Ni6SiGe2 (space group P-6); PET-OMat-S (machine-learned potential); ΔHf -0.38 eV per atom
CaMg4Y (space group P-6m2, #187), +1.6% biaxial strain parallel to (0001), zero out-of-plane strain; r²SCAN (remark: doubtful: it includes the strain energy of another functional's geometry); strain energy per atom -0.581 meV/atom
MgCd4ZnS6 (space group P3m1), -2.4% biaxial strain in the (10-10) plane; PET-MAD-S 1.6 (machine-learned potential); V/N 23.4 Å3/atom
FeCoPtNi (space group Pmmm), -1% biaxial strain in the (001) plane; GGA-PBE; V/N 12.3 Å3/atom
Al5GaN6 (space group P3m1, #156); MACE-MPA-0+D3(BJ) (machine-learned potential); V/N 10.6 Å3/atom
bcc Sr; GGA-PBEsol; Poisson's ratio νH in the Hill approximation 0.262 [measured: Sr (fcc, Fm-3m): Poisson's ratio 0.28 (polycrystal)]
YLuO3 (space group P3m1, #156); SevenNet-0 (machine-learned potential); frequency of the lowest Γ-point optical mode (negative values denote imaginary frequencies) 110.4 cm-1
Ga5InSb6 (space group P3m1, #156); LDA (remark: doubtful: it includes the strain energy of another functional's geometry); ΔHf -0.11 eV per atom
SrYCo4C4 (space group F222, #22), -1% isotropic strain within the (001) plane; PET-OMat-S (machine-learned potential); strain energy per atom 1.738 meV/atom; avg. in-plane stress (+ = tension) -2.396 GPa
ScIn3Ga2As6 (space group Cm, #8); GGA-PBEsol; ρ_calc 5.154 g/cm3; mean nearest-neighbor separation 2.526 Å; lattice parameter a 15.53 Å; lattice parameter b 4.187 Å; c lattice constant 10.13 Å; β (conventional cell) 106.8 °
ScSbSeTe2 (space group P21/m), -4.5% biaxial strain in the (001) plane; HSE06 (remark: doubtful: the k-points may have missed a band edge, or a crossing of bands); calculated band gap 1.29 eV
pyrite-type RhSe2; PET-OMAD-S (machine-learned potential) (remark: without LO-TO splitting); maximum zone-center phonon frequency (no LO-TO splitting) 220 cm-1
BiAlO3 (space group R-3c); GGA-PBE; average electron effective mass 0.47 m_e
alpha-Mg3Bi2 (space group P-3m1, #164); LAK (remark: doubtful: it includes the strain energy of another functional's geometry); ΔHf -0.11 eV per atom [measured: formation enthalpy -150 kJ/mol, or -0.32 eV/atom (298 K, thermochemical tables)]
TiO2 (space group Pnma, #62), +1% isotropic strain within the (010) plane; GFN1-xTB (tight binding) (remark: doubtful: it relaxed to a cell whose proportions differ from the given one's by over 8%); V/N 15.0 Å3/atom [measured: unstrained TiO2 (P42/mnm): volume 10.38 Å³/atom (diffraction)]
CaCu2S2 (space group I4/mmm, #139); AM05; elastic stiffness coefficient c33 159.3 GPa; elastic stiffness coefficient c44 4.75 GPa; Poisson's ratio νH in the Hill approximation 0.390